According to r2SCAN+U, alpha-Gd<sub>2</sub>Mo<sub>3</sub>O<sub>12</sub> (remark: the magnetic order is undecided) has a magnetic moment of 0.8 μB/atom.
According to HSE06, AgIBr<sub>4</sub> in C2/c, no. 15 has a volume of 40 Å³/atom.
According to r2SCAN, Zr<sub>5</sub>CuBi<sub>3</sub>(0001) surface in P6<sub>3</sub>/mcm, no. 193 has a work function of 3.3 eV.
At the r2SCAN level, TlSe-type InGaTe<sub>2</sub>(1 0 0) surface in I4/mcm, no. 140 shows a surface energy of 0.2 J/m2.
At the r2SCAN level, CdAlSbTe in R3m, no. 160 shows a density of 4.88 g/cm³, an energy above competing phases of 201 meV/atom, a cohesive energy of 2.59 eV/atom and a states at Fermi level of 0.14 per eV per atom.
At the HSE06 level, ReO3-type CaZrF<sub>6</sub> shows a calculated least direct gap of 9.25 eV.
According to r2SCAN, BaRh12B6 in R-3m has a bulk modulus of 215 GPa.
According to r2SCAN, Th2Zn17-type Sm<sub>2</sub>Fe<sub>15</sub>Al<sub>2</sub> in R-3m, no. 166 has a shear modulus of 63 GPa and a Young's modulus of 161 GPa.
According to HSE06, Mg<sub>2</sub>FeH<sub>6</sub> in Fm-3m, no. 225 has a calculated least direct gap of 4.25 eV.
According to r2SCAN, LaTh<sub>2</sub>Si<sub>6</sub>(11-21) surface in P6/mmm, no. 191 has a surface energy of 0.9 J/m2.
According to HSE06, ZnBe3Te4 in I-42m has a calculated band gap of 2.8 eV.
According to r2SCAN, KMgP in P4/nmm has a formation energy of -0.8 eV/atom.
According to r2SCAN, Sm<sub>2</sub>Ir<sub>2</sub>Al in Immm, no. 71 has a density of 11.28 g/cm³, an energy above competing phases of -13 meV/atom and a states at Fermi level of 0.53 per eV per atom.
At the r2SCAN+U level, Ba<sub>3</sub>NiO<sub>4</sub>(10-14) surface in R-3, no. 148 shows a surface energy of 0.7 J/m2.
At the r2SCAN level, lithium aluminum diselenide in Pna2_1, No. 33 shows a density of 3.42 g/cm³, an energy above competing phases of -101 meV/atom and a cohesive energy of 3.82 eV/atom.
At the r2SCAN level, beta-GaO(OH) in Pmn21 shows a magnetic moment of 0.0 μB/atom.
According to r2SCAN+U, La3FeO6 in Cmc21 has a formation energy of -3.3 eV/atom.
At the HSE06 level, Ba<sub>2</sub>BiTaO<sub>6</sub> in C2/m, no. 12 shows a calculated least direct gap of 3.60 eV. In experiments on Ba2BiTaO6 (R-3), the band gap is 3.2 eV (film, 40 nm, optical absorption).
According to r2SCAN, MgCN<sub>2</sub> in R-3m, no. 166 has a density of 2.46 g/cm³, an energy above competing phases of -317 meV/atom and a cohesive energy of 5.48 eV/atom.
According to r2SCAN, tetragonal tungsten bronze Sr<sub>3</sub>Nb<sub>5</sub>O<sub>15</sub> has a density of 5.24 g/cm³, an energy above competing phases of 31 meV/atom, a cohesive energy of 6.58 eV/atom and a states at Fermi level of 0.11 per eV per atom.
According to r2SCAN, Li2TeS3 in P21/c has a volume of 21 Å³/atom.
At the the RPA on the volume (on r2SCAN's orbitals) level, phase Egg (AlSiO<sub>3</sub>(OH)) shows a volume by the RPA of 7.83 Å³ per atom.
At the the RPA on the bulk modulus (on r2SCAN's orbitals) level, 4H-ZnS in P6<sub>3</sub>mc, no. 186 shows a bulk modulus by the RPA of 78.8 GPa. In the lab, ZnS (sphalerite, F-43m) shows a bulk modulus of 77.1 GPa (298 K, adiabatic, from single-crystal constants).
At the r2SCANh level, Ba2VO4 in P21/c shows a volume of 17 Å³/atom.